## Mg2Cd3TeSe4 in I-4m2, tetragonal
r²SCAN+rVV10 results
cell volume per atom: 29 Å³ per atom

## Cs5In(CN2)3 in P1, triclinic
r2SCAN meta-GGA results
E_form: -0.5 eV atom⁻¹

## PbMg3Ti4O12 in R-3
r2SCAN meta-GGA results
cell volume per atom: 12 Å³ per atom

## Co-Pd compound CoPd in R-3m, rhombohedral, (10-14) slab
r2SCAN meta-GGA results
work function Φ: 4.9 eV

## NaLaSe2 in R-3m
r²SCAN+rVV10 results
E_form: -2.0 eV atom⁻¹

## BaSc2TiRu2Ge in P4/nmm, tetragonal
r2SCAN meta-GGA results
modulus of elasticity in shear: 37 GPa
Young's modulus of elasticity: 93 GPa

## Y2PdSe (yttrium palladium selenide) in Cmcm, orthorhombic
r2SCAN meta-GGA results
ρ_calc: 6.45 g/cm3
ΔE vs. competing phases: 15 meV/atom
cohesive energy E_c: 5.18 eV atom⁻¹
total DOS at the Fermi energy: 0.60 per eV per atom

## Sr2AuO2Cl in R-3m, rhombohedral
HSE06 hybrid DFT results
theoretical E_g^dir: 3.90 eV
theoretical band gap including spin-orbit coupling: 3.73 eV

## InAl4N5 in Cmc21
evGW0 from r²SCAN results
smallest direct gap from eigenvalue self-consistent GW0: 4.87 eV
experimental value: Al0.8In0.2N (alloy, P63mc): band gap = 4.44 eV (film, in the basal plane, 300 K, spectroscopic ellipsometry)

## Ta3Hg2C2 in R-3m, (0001) surface
r2SCAN meta-GGA results
work function Φ: 4.5 eV

## EuHfS3 (europium hafnium sulfide) in Pnma, orthorhombic
HSE06 hybrid DFT results
theoretical E_g^dir: 1.22 eV

## Li5In2SbTe2Se2S4 in P2, monoclinic
r²SCAN+rVV10 results
bulk modulus: 32 GPa

## BaCuGa in P213, (201) surface
r2SCAN meta-GGA results
surface formation energy: 0.8 J/m^2

## Mn2RuAg in P4/mmm
r2SCAN meta-GGA results
bulk modulus: 125 GPa

## KTlMgSnO4 in R3c, rhombohedral
r2SCAN meta-GGA results
theoretical E_g^dir: 3.19 eV

## W-Ir compound WIr7 in Fm-3m, cubic, dilute solid solution of copper
r2SCAN meta-GGA results
Cu solution energy E_sol: -1.04 eV
Cu solution enthalpy at saturation: -1.04 eV
Cu solute misfit volume ΔV: -2.7 Å^3
ΔH_sol(saturation) − ΔH_sol(elemental reference): 0.00 eV